Formula, Space group, Case, Theory, Remark, Result, expt.
wurtzite-derived CdGeN2, -, "(010) surface, film thickness 10.3 Å", HSEsol+SOC, -, theoretical E_gap 2.11 eV, -
NiRhMg4, #123, "(110) surface, film thickness 6.6 Å", PBEsol, doubtful, density of states N(E) averaged over approximately E_F ± 0.2 eV 0.626 states/eV per atom, -
ZrSSe, #10, "2D sheet, layer count 4", vdW-DF, -, theoretical E_gap 0.56 eV, "bulk ZrSSe (alloy, P-3m1): band gap 1.32 eV (optical absorption)"
413 MAX phase AlTi4N3, -, "Cr-on-Al substitution (Cr_Al), 12.5% Cr substitution", PBEsol+DMFT, -, maximum long-time d-shell magnetic moment in the paramagnetic phase 4.007 Bohr magnetons; highest instantaneous on-site magnetic moment of the d electrons 4.162 Bohr magnetons, -
tetragonal TiSrO3, #140, "Se-on-Ti substitution (Se_Ti), on 1 of 8 sublattice sites", SevenNet-l3i5 (machine-learned potential), -, ΔE_sub 8.87 eV, -
Ga6In2AsSb7, #1, "Sn-on-In substitution (Sn_In) (site 2 of 2), on 1 of 6 sublattice sites", PBEsol, doubtful, ΔE_sub 0.41 eV, -
LaY4Ag, P4/mmm, "(110) surface, 10.1 Å film", r²SCAN+SOC, -, work function Φ 2.86 eV, -
Ga3Ag3Mg, #148, -, LDA, -, density of states N(E) averaged over approximately E_F ± 0.4 eV 0.238 states/eV per atom, -
LaCO, #12, "(010) surface, film thickness 7.9 Å", r2SCAN, -, theoretical E_gap 3.24 eV, -
Ti3Ir2In3, P-62m, "Nb substituting for Ti, 1 in 9", HSE06, -, ΔE_sub 0.96 eV, -
stannite-type SnZnCu2Se4, -, "Y-on-Sn substitution (Y_Sn), on 1 of 4 sublattice sites", HSE06, -, theoretical HOMO-LUMO energy gap ΔE_HL 0.000 eV, -
Au2ScSi, #63, "(110) surface, film thickness 11.1 Å", optPBE-vdW, -, work function Φ 4.93 eV, -
NiWO4, P2/c, "(110) surface, 10.6 Å film", SCAN+rVV10, not the ground state, ionization potential 7.79 eV, -
VSi2O6, #15, "(001) surface, film thickness 7.5 Å", r2SCAN, -, average nearest-neighbor distance 1.638 angstrom; slab thickness between the outermost nuclei 7.896 angstrom; minimum interatomic distance 1.566 angstrom, -
In6Co4Ca, #121, "(001) surface, film thickness 9.5 Å", HSE06, doubtful, spin polarisation near the Fermi level 18.55 %, -
BeHg4Te5, -, "(010) film, about 9 Å thick (on the ordered crystal's own axes)", HSE06, -, theoretical E_gap 1.57 eV, -
ZrHf2CN2, #12, "O-on-N substitution (O_N), on 1 of 10 sublattice sites", OFR2, -, density of states N(E) averaged over approximately E_F ± 0.4 eV 0.270 states/eV per atom, -
Ga3Zn4Sr2Ge, #21, "neutral vacant Ga site (Va_Ga) (4-fold site), 30-site supercell", PBEsol, -, density of states N(E) averaged over approximately E_F ± 0.4 eV 0.349 states/eV per atom, -
CdMgCs2P2, #115, "neutral F at an interstitial site (F_i), 24 atoms per supercell, pure elements as reference", PBEsol, -, formation energy E_f -3.33 eV, -
TiAl2Cl8, C2/c, -, HSE06+D3(BJ), -, theoretical HOMO-LUMO energy gap ΔE_HL 2.931 eV; highest spin moment of any atom 1.659 Bohr magnetons, -
CdMgSeTe, #160, "(11-20) surface, film thickness 11.0 Å", PBEsol, -, E_vac − E_CBM 3.81 eV, -
Sn3Pd2IrLa3, #189, "(10-10) surface, film thickness 19.6 Å", r2SCAN, -, work function Φ 2.59 eV, -
Fe3LaSr2O9, #164, -, r2SCAN, -, net magnetic moment μ 0.80 Bohr magnetons per atom, -
SnPb4S3Se2, #8, -, HSE06, -, minimum interatomic distance 2.682 angstrom, -
Hf5S4Se4Te2, #8, "Sb-on-Se substitution (Sb_Se) (site 3 of 4), on 1 of 8 sublattice sites", rVV10, -, ΔE_sub 2.33 eV, -
ordered Mg0.8Zn0.2Ag, #123, "(110) surface, film thickness 9.2 Å", PET-OMat-S (machine-learned potential), -, surface formation energy 0.78 J m-2, -
RuTiO3, #11, -, PBEsol, doubtful, hole effective mass (harmonic mean over directions) 3.292 m_e, -
Mn2Ge, #139, "(001) surface, film thickness 12.3 Å", r2SCAN, -, density of states N(E) averaged over approximately E_F ± 0.2 eV 0.595 states/eV per atom; spin polarisation near the Fermi level 26.80 %; highest spin moment of any atom 3.176 Bohr magnetons, -
Ag3Cd2BiO6, C2/m, "S substituting for O (site 2 of 2), 1 in 18", r2SCAN, "doubtful: the average over energy may be far from the value at the Fermi level itself, and can even change the other way", density of states N(E) averaged over approximately E_F ± 0.4 eV 0.204 states/eV per atom, -
Al3IrTi, #221, "neutral H at an interstitial site (H_i), 30-site supercell", r2SCAN, -, density of states N(E) averaged over approximately E_F ± 0.4 eV 0.570 states/eV per atom; spin polarisation near the Fermi level 59.48 %; total magnetization of the cell 7.219 Bohr magnetons; highest spin moment of any atom 0.906 Bohr magnetons, -
Mo4C3Si, Pmm2, "Ga substituting for Si, 1 in 4", HSE06, -, density of states N(E) averaged over approximately E_F ± 0.4 eV 0.285 states/eV per atom, -
AgPtMg2Ba, #42, -, r2SCAN, -, volume per atom 24.6 Å³/atom, -